MnCo₂Ni₉ (P4/mmm) was studied in r²SCAN, where its volume per atom equals 10.8 Å3/atom.

In experiments on unstrained TaVO5 (Pnma), the volume is 16.19 Å³/atom (diffraction). TaVO5 (Pmc21) (+3% biaxial strain in the (001) plane) was studied in GGA-PBEsol, where its volume per atom equals 16.1 Å3/atom.

In the lab, WSnO4 (Pnna) shows a volume of 13.65 Å³/atom (diffraction). Within HSE, WSnO₄ (Pnna) is found to have a volume per atom of 13.9 Å3/atom.

Rb₂Ag₂HfSe₄ (C222) was studied in HSE, where its volume per atom equals 31.0 Å3/atom.

TiPdZn₆ (C2/m) was studied in r²SCAN, where its volume per atom equals 14.4 Å3/atom.

C₁₀H₈As₃O₆Ta (C2) was studied in r2SCAN+D3(BJ), where its volume per atom equals 13.4 Å3/atom.

Within GGA-PBE, CaCr₂Ga₉ (P6/mmm) is found to have a volume per atom of 17.4 Å3/atom.

Zn3InAlSe6 (R3) was studied in HSE, where its volume per atom equals 25.1 Å3/atom.

Within r²SCAN, Lu₂S₃ (Fddd) is found to have a volume per atom of 24.1 Å3/atom.

Within r2SCAN+rVV10, TiSnS₂Te₂ (P3̄m1) is found to have a volume per atom of 25.6 Å3/atom.

Within r²SCAN, Hg₃Cd₅S₇Se (P3m1) is found to have a volume per atom of 26.1 Å3/atom.

In the lab, unstrained NbSe2 (P63/mmc) shows a volume of 21.44 Å³/atom (diffraction). Within HSE06+D3(BJ), 2H-NbSe₂ (P6₃/mmc) (under uniaxial strain of +4.5% in the [11̄00] direction) is found to have a volume per atom of 21.1 Å3/atom.